Simulation summary

[r²SCAN] Ca2PdGe3 in P6/mmm, #191: volume = 21.9 Å³/atom [experimental value: volume = 21.82 Å³/atom (diffraction)]
[r²SCAN] Rb(AsF3)(BF4) in P213: volume = 16.3 Å³/atom
[r²SCAN+rVV10] CdAsP in I2_12_12_1, #24: volume = 23.4 Å³/atom
[r²SCAN+rVV10] RbCu6P2 in P4/mmm, #123: volume = 16.6 Å³/atom
[r²SCAN] Au3TlBi2 in P-6m2, #187: volume = 26.1 Å³/atom
[r²SCAN] Na3RhSi in P4/nmm: volume = 25.9 Å³/atom
[r²SCAN+rVV10] BaCdTe2 in I4/mcm, #140: volume = 33.1 Å³/atom
[HSE06] MgAs2O4 in P4_2/mbc, #135: volume = 14.1 Å³/atom
[r²SCAN] RhPd2CdPb2 in Cmmm, #65: volume = 21.2 Å³/atom
[r²SCAN] La2ZnO4 in I4/mmm, #139: volume = 14.6 Å³/atom
[PBEsol] YPtH3 in Pm-3m, #221: volume = 10.0 Å³/atom
[r²SCAN+rVV10] IrTeI in P-3m1, #164: volume = 27.3 Å³/atom
[r²SCAN] RbNbO2Br2 in Amm2: volume = 24.1 Å³/atom
[r²SCAN] antiperovskite Ho3AlC: volume = 22.7 Å³/atom
[r²SCAN+rVV10] BiTeCl in Pnma: volume = 29.7 Å³/atom
[r²SCAN+rVV10] InSeBr in P3m1, #156: volume = 31.7 Å³/atom